Calculated properties

CrTa4NbC6 (P2/m) by PET-OMat-S (machine-learned potential) -> volume 11 Å³/atom
Zr3Pt2NiGe3 (P3m1) by r²SCAN -> hole mass (harmonic mean over directions) 0.479 m_e
Cu2HgGeSeS2Te (Cm), on the lattice of Cu2HgSiSeS2Te by r²SCAN -> bulk modulus 72 GPa
bismuth monotelluride (BiTe) (Fm-3m) by PET-OMat-S (machine-learned potential) -> volume 34 Å³/atom [lab value: volume = 33.85 Å³/atom (diffraction)]
PbCd3S4 (Pm), +0.75% biaxial strain in the (001) plane by GGA-PBEsol -> electron effective mass 0.28 m_e
Ca2Rh3Pt (R-3m), at 2.5 GPa by r²SCAN -> change in volume -1.686 %
Pb4CaTe5 (R-3m) by evGW@r2SCAN -> computed band gap 1.4 eV
Cd3SnTe4 (Pm-3m) by LDA -> density of states within about 0.2 eV of the Fermi level 0.209 states/eV per atom
cubic perovskite barium bismuthate, at 2 GPa by LDA -> density of states within about 0.2 eV of the Fermi level 0.153 states/eV per atom
MnRh2WO8 (P2/m) by r²SCAN -> magnetic moment 0.3 μB/atom
ordered Sr2InZn3Sn1.5Ge2.5 (Fmm2), +1.5% biaxial strain in the (001) plane, other dimensions held by r²SCAN -> density of states within about 0.4 eV of the Fermi level 0.196 states/eV per atom, energy relative to the unstrained cell 4.315 meV/atom, mean in-plane stress, positive in tension 1.881 GPa
C4F6 (R-3m) by HSE06+D3(BJ) (remark: doubtful) -> hole mass (harmonic mean over directions) 8.442 m_e